ordered Cs$_{0.5}$K$_{0.25}$Rb$_{0.25}$AuSe (space group Imm2, no. 44), +2% strain along the [100] axis, no transverse cell relaxation
functional: r²SCAN
⟨d$_{NN}$⟩: 2.804 angstrom
minimum first-shell coordination distance d$_{min}$ of Se: 2.432 angstrom
maximum distance from Se to its first-shell neighbors: 2.440 angstrom

MoNi5 (space group P-62m)
functional: PET-OMat-S (machine-learned potential)
heat of formation: -0.1 eV per atom

LaMn$_{2}$Ge$_{2}$N (space group Cmmm, no. 65), biaxially strained by +2% in the (001) plane
functional: GGA-PBEsol
net spin moment: 0.0 μ_B/atom

ScSbNi2O6 (space group R3)
functional: EV93
remark: not the ground state
highest spin moment of any atom: 1.607 Bohr magnetons
lab value: ordered moment = 1.72 μB (for Ni, 4 K, neutron powder diffraction)

ordered Sn$_{0.5}$Ge$_{2.5}$C (space group Cmm2, no. 35), under an applied pressure of 2 GPa
functional: HSE12s
near-Fermi-level density of states (DOS, window half-width ≈ 0.2 eV): 0.066 states/eV per atom

ordered Cd$_{0.8}$Zn$_{0.2}$Se$_{0.2}$Te$_{0.8}$ (space group R3m, no. 160)
functional: LDA
remark: doubtful: it includes the strain energy of another functional's geometry
heat of formation: -0.4 eV per atom

PtS (space group P4$_{2}$/mmc, no. 131)
functional: TM
V/N: 18 A^3/atom
lab value: volume = 18.36 Å³/atom (diffraction)

CaRh$_{3}$GaGe (space group P$\bar{6}$m2, no. 187)
functional: HSE
remark: doubtful
near-Fermi-level density of states (DOS, window half-width ≈ 0.2 eV): 0.371 states/eV per atom

SiGe7 (space group P-4m2)
functional: HSE12
remark: without LO-TO splitting
top zone-centre optical mode: 410 1/cm

β′-MoO$_{3}$ (space group P2$_{1}$/c, no. 14), biaxially strained by +1% in the (001) plane
functional: DD-r2SCANH
calculated bandgap: 2.8 eV
lab value: unstrained MoO3 (Pnma): band gap = 2.9 eV (direct)

anti-CdI2-type Ti2O (space group P-3m1), -2% uniaxial strain along [1-100]
functional: HISS
near-Fermi-level density of states (DOS, window half-width ≈ 0.2 eV): 0.230 states/eV per atom
average v$_{F}$: 5.478 10⁵ m/s
ΔE vs. the undeformed cell: 4.822 meV/atom
axial stress under uniaxial loading (tensile positive): -6.795 GPa

ordered W$_{0.5}$Mo$_{0.5}$Pt (space group P4/mmm, no. 123)
functional: LDA
remark: without LO-TO splitting
top zone-centre optical mode: 227 1/cm

GeO$_{2}$ (space group I4$_{1}$/amd, no. 141)
functional: HSE
remark: without LO-TO splitting
top zone-centre optical mode: 837 1/cm
lab value: GeO2 (rutile, P42/mnm): highest zone-centre phonon = 870 cm⁻¹ (single crystal, B2g, Raman)

ordered Sn$_{0.25}$Si$_{0.75}$ (space group P$\bar{4}$m2, no. 115), +3% strain along the [100] axis, no transverse cell relaxation
functional: evGW0@r2SCAN
calculated bandgap: 0.7 eV

Tl$_{2}$PdCl$_{3}$Br (space group Amm2, no. 38), +1.6% axial strain in the [001] direction
functional: r²SCAN
remark: without LO-TO splitting
top zone-centre optical mode: 313 1/cm

CoCu4 (space group C2/m)
functional: GGA-PBEsol
lattice parameter a: 4.318 angstrom
unit cell dimension b: 2.493 angstrom
unit-cell parameter c: 10.42 angstrom
crystal density: 9.356 g cm⁻³
⟨d$_{NN}$⟩: 2.493 angstrom
mean interatomic distance between copper and its 12 nearest neighbouring atoms: 2.507 angstrom